Computed values

Formula; Space group; System; Method; Result
Ca₂B₆O₁₁; P2₁/c; (0 1 0) surface plane; r2SCAN; surface energy 0.90 J/m2
ZrTa₂N; P4/nmm; -; r2SCAN; "spin polarisation of the current, negative for the minority spin 0.00 %; lowest plasma frequency of any direction 3.84 eV; highest plasma frequency of any direction 4.84 eV; resistivity times mean free path 11.6 10⁻¹⁶ Ω m²; resistivity times mean free path, along the best axis 10.6 10⁻¹⁶ Ω m²; resistivity times mean free path, along the worst axis 14.4 10⁻¹⁶ Ω m²"
Cd₄ZnS₅; R3m; (112̄0) surface plane; r2SCAN; ionization energy 6.23 eV
Y₃IrGa₃; Cmcm; -; r2SCAN; "density 7.43 g/cm³; energy above competing phases 57 meV/atom; cohesive energy 4.79 eV/atom; states at Fermi level 0.61 per eV per atom"
Cu₂CdSiSe₄; Pmn2₁; -; r2SCAN; lattice thermal conductivity in its best direction at 300 K by the Boltzmann equation in r2SCAN 3.26 W/(m K)
Bi₂MgO₆; P3̄1m; -; HSE06; energy of formation -1.09 eV/atom
InSiO3; P-31m; -; full matrix elements in PBEsol, on HSE06's bands; electron mobility from full matrix elements 170 cm²/(V s)
ilmenite-type TiSnO₃; -; -; r2SCAN+U+rVV10; "share of the heat-carrying phonons' scattering that is by four-phonon collisions at 300 K by the Boltzmann equation in r2SCAN+U 5.0 %; free path beyond which half of the heat is carried at 300 K by the Boltzmann equation in r2SCAN+U 146.6 nm; mean lattice thermal conductivity with one isotope of each element at 300 K by the Boltzmann equation in r2SCAN+U 12.00 W/(m K)"
CsCl-type ZrZn; -; (1 1 0) surface plane; r2SCAN+rVV10; surface energy 2.08 J/m2
Y₂NS; R3̄m; -; r2SCAN; bulk modulus 126 GPa
In₃Se₄; R3̄m; wavelength: 633, thickness: 10; r2SCAN; contrast of the reflectance between polarisations at 633 nm 5 points
BiPS4; Ibca; -; HSE06; calculated least direct gap 2.29 eV
HfZnGa; P6̄m2; (213̄0) surface plane; PBEsol; surface energy 1.76 J/m2
Mg₃Au₂Zn; P3̄m1; pH: 7; a Pourbaix diagram (r2SCAN, with tabulated energies of ions and oxides); "driving force to decompose in water at pH 7 and 1.23 V 3.48 eV per atom; share of its atoms other than O and H that dissolve or leave as gas at pH 7 and 1.23 V 67 %; volume of the solids with oxygen that it turns into at pH 7 and 1.23 V, over its own 0.0"
La₂ZrO₅; Pnma; -; r2SCAN with the gap of HSE06, with independent particles; highest principal refractive index at 532 nm 2.00
Zn2Te3O8; C2/c; gap: HSE06, wavelength: 589, thickness: 500; r2SCAN with independent particles and HSE06's gap, at long wavelengths; "long-wave refractive index by independent particles 1.98; long-wave birefringence by independent particles 0.136"